Simulation summary

crystal; space group; case; method; remark; result; measured
La3Tl; Pm-3m; -; r2SCAN meta-GGA; -; "density of states within about 0.2 eV of the Fermi energy 1.316 states/eV per atom; average Fermi velocity 2.984 10⁵ m/s"; -
ordered Zr0.5Ti0.5Se2; P2/m; biaxial ε_∥ = +1.5%, (100) plane; PBE+D3(BJ); -; "ΔE vs. the undeformed cell 3.668 meV per atom; average in-plane normal stress (+ tensile, − compressive) 1.833 GPa"; -
ordered Mg0.25Zn0.75Se; P3m1; -; WC; doubtful: it includes the strain energy of another functional's geometry; formation energy from the elements -0.75 eV per atom; -
cubic perovskite CsF3Hg; -; +2.4% equibiaxial strain in (001), other strain components zero; DFT (PBEsol); -; "mean NN distance 2.509 angstrom; minimum first-shell distance around Cs 3.277 angstrom; maximum first-shell bond length around cesium 3.316 angstrom"; -
ordered Mg2Ge0.5Sn0.5O4; P2/m; -; HSE06 hybrid DFT; -; calculated E_g^dir 4.905 eV; -
polar orthorhombic hafnium oxide; Pca21; +2.4% equibiaxial strain in (010), other strain components zero; PET-OMat-S (machine-learned potential); -; "ΔE vs. the undeformed cell 15.05 meV per atom; average in-plane normal stress (+ tensile, − compressive) 6.180 GPa"; -
ordered In0.25Ga0.25Al0.5P; Pm; -; PBE0@PBE; -; calculated bandgap energy 2.73 eV; -
BiLi2NbO6; P4/m; under 4 GPa; r2SCAN+SOC; -; average volume per atom 11.7 Å³/atom; -
C7HfTa4W2; R3m; -; r2SCAN meta-GGA; -; average volume per atom 11.1 Å³/atom; -
AgCoCu2; C2/m; biaxial ε_∥ = +1%, (001) plane; EAM (force field); -; average volume per atom 13.4 Å³/atom; -
Ga8Te3Se3S2; Pm; +2.25% shear strain between [100] and [010]; PBE+D3(BJ); -; electron effective mass 0.14 m_e; -
wurtzite zinc telluride; -; -; DFT-LDA; -; calculated E_g^dir 1.380 eV; ZnTe (P63mc): band gap 2.3 eV (nanostructure, micro-photoluminescence of single nanowires at room temperature)
Hf3Se4Te2; P3m1; -; rVV10; -; density of states within about 0.2 eV of the Fermi energy 0.159 states/eV per atom; -
Se (selenium); Pmc21; under 4 GPa; PBE+D4; doubtful; calculated bandgap energy 0.00 eV; Se (P3121) at ambient pressure: band gap 1.85 eV (300 K)
LiAlCl4 (lithium tetrachloroaluminate); P-4m2; -; PBE+D3; -; average volume per atom 20.1 Å³/atom; LiAlCl4 (P21/c): volume 24.63 Å³/atom (diffraction)
PtRu11; Pmm2; under uniaxial strain of +1.5% in the [100] direction; LDA (VWN); -; density of states within about 0.4 eV of the Fermi energy 0.879 states/eV per atom; -
MoPtS4; P-6m2; -; LDA (VWN); -; density of states within about 0.2 eV of the Fermi energy 0.523 states/eV per atom; -
ordered BaZr0.5Ti0.5O3; P4mm; biaxial ε_∥ = -1.5%, (001) plane; rigid-ion Morse (force field); doubtful; average volume per atom 13.5 Å³/atom; -
AlGaO3; R-3c; at the lattice parameters of InAlO3; PBE+D3; -; electron effective mass 0.24 m_e; -
ordered Hf0.5Zr0.5O2; Pc; biaxial ε_∥ = -3%, (001) plane; DFT (PBE); -; "maximum first-shell bond length around zirconium 2.323 angstrom; lattice strain Δd/d_0 of the (001) planes 2.930 %"; -
Ge2RbRu2; Fddd; biaxial ε_∥ = -1%, (100) plane; DFT (PBE); -; "a-axis lattice constant 6.873 angstrom; b lattice parameter 10.52 angstrom; length of lattice vector c 12.24 angstrom; volumetric mass density 6.494 g/cm^3; mean NN distance 2.602 angstrom; minimum first-shell distance around Ru 2.411 angstrom"; -
Al3Ir2Mn3; P-6m2; -; DFT (PBEsol); -; net magnetic moment μ 1.23 μB/atom; -
MoRu9; P-6m2; biaxial ε_∥ = -1%, (0001) plane; GFN1-xTB (tight binding); -; average volume per atom 14.3 Å³/atom; -
Hf3O8W; Amm2; -; PET-OMat-S (machine-learned potential); -; softest optical mode frequency at q = 0 (negative if unstable) 90.49 1/cm; -